DFT results

1. Mo3P2Si (space group P-6m2, hexagonal): r2SCAN density 7.19 g cm⁻³, decomposition energy (negative if stable) 42 meV per atom, cohesive energy (E_coh) 5.30 eV per atom, density of states at the Fermi level 0.48 per eV per atom
2. BeLaSi3 (space group I4mm, tetragonal): r2SCAN magnetic moment 0.00 μB per atom
3. InSn3Te4 (space group Pm-3m, cubic): PBE density 6.27 g cm⁻³, decomposition energy (negative if stable) 22 meV per atom, cohesive energy (E_coh) 2.97 eV per atom, density of states at the Fermi level 0.30 per eV per atom
4. Hg2IInSe3 (space group C2/m, monoclinic): r2SCAN+rVV10 m*_DOS,e 0.13 m_e, effective electron mass m_n* in the direction of lowest mass 0.12 m_e, maximum directional electron effective mass 0.15 m_e, splitting between the lowest and next conduction bands at the conduction band minimum 1.31 eV, hole DOS mass 2.78 m_e, hole effective mass in the lightest direction 0.68 m_e
5. SrSc2Te4 (space group P2/m): r2SCAN+rVV10 formation energy per atom -1.58 eV per atom
6. ClO3ScSr2 (space group P4/nmm, tetragonal): r2SCAN+rVV10 VB1–VB2 splitting at the VBM 0.00 eV, smallest splitting between the lowest and next conduction bands near the conduction band minimum 0.03 eV, smallest separation ΔE_min to the next band for near-edge hole states 0.00 eV, energy separation between the CBM and the opposite-spin conduction band edge 0.00 eV, depth of the highest opposite-spin valence state below the valence band maximum 0.00 eV, average effective mass of the heavier carrier 1.75 m_e
7. zinkosite (O4SZn): r2SCAN density 3.91 g cm⁻³, decomposition energy (negative if stable) -50 meV per atom, cohesive energy (E_coh) 4.20 eV per atom; vs experiment: density 3.883 g/cm³ (zinkosite, 298 K), cohesive energy 2389 kJ/mol (standard enthalpy of atomisation at 298 K)
8. BMg2N3Zn (space group R3m, rhombohedral): HSE06 theoretical E_g 2.13 eV
9. 2H-AlCuO2 (space group P6_3/mmc, hexagonal): r2SCAN+rVV10 with independent particles and HSE06's gap, at 589 nm birefringence at 589 nm (if below the direct band gap) 0.378, sub-direct-gap refractive index n(589 nm) 2.26
10. As2BaCaO7 (space group P2_1/c, monoclinic): r2SCAN+rVV10 magnetic moment 0.00 μB per atom
11. AcCrS3 (space group R-3c): r2SCAN+rVV10 magnetic moment 0.00 μB per atom
12. Rb3NbTe4 (space group Pnma): r2SCAN ε_∞ 4.97
13. CClSc2 (space group P6_3/mmc, hexagonal): r2SCAN density 3.62 g cm⁻³, decomposition energy (negative if stable) -13 meV per atom, cohesive energy (E_coh) 5.64 eV per atom, density of states at the Fermi level 0.48 per eV per atom
14. S2SbTl (space group R3, rhombohedral): r2SCAN+rVV10 magnetic moment 0.00 μB per atom
15. LaNi5Sb3 (space group P4/mmm, tetragonal): r2SCAN mean atomic volume 17.4 Å3/atom
16. SrHg2Tl (space group Fm-3m), wavelength: 532, thickness: 10: PBEsol chroma 9, solar absorption efficiency of a flat surface 28 %, light transmittance τ_v of a layer of thickness 10 nm under daylight illumination 29 %, spectral width of the hyperbolic region 0.00 eV, reflectivity difference ΔR between polarisations at λ = 532 nm 0 points
17. BiGaO3 (space group P6_3, hexagonal): r2SCAN density 7.62 g cm⁻³, cohesive energy (E_coh) 4.29 eV per atom
18. BaH7Ir2 (space group Cmmm, orthorhombic): anisotropic Eliashberg theory in r2SCAN T_c (anisotropic Eliashberg, r2SCAN) 4.6 K
19. In2SbTe2 (space group I4/mmm): r2SCAN magnetic moment 0.00 μB per atom
20. BrClS2Sb2 (space group Pmn2_1, orthorhombic): HSE06+D3 theoretical lowest direct bandgap 2.55 eV, density 4.76 g cm⁻³, decomposition energy (negative if stable) 2 meV per atom
21. Ni2MnGa (space group I4/mmm): r2SCAN formation energy per atom -0.39 eV per atom; vs experiment: Ni2MnGa (Fm-3m): formation enthalpy -119.2 kJ/mol, or -0.3089 eV/atom (298 K, direct reaction calorimetry)
22. AlCs2F6Tl (space group Fm-3m, cubic): HSE06 theoretical lowest direct bandgap 7.02 eV
23. Al2BP3O12 (space group C2): r2SCAN formation energy per atom -2.71 eV per atom
24. Ba2GeS10Sb4 (space group P4_2/mbc, tetragonal): r2SCAN+rVV10 lowest optical phonon frequency at Γ 38 cm-1, highest Γ-point phonon frequency including LO–TO splitting 402 cm-1, mean polar phonon frequency 87 cm-1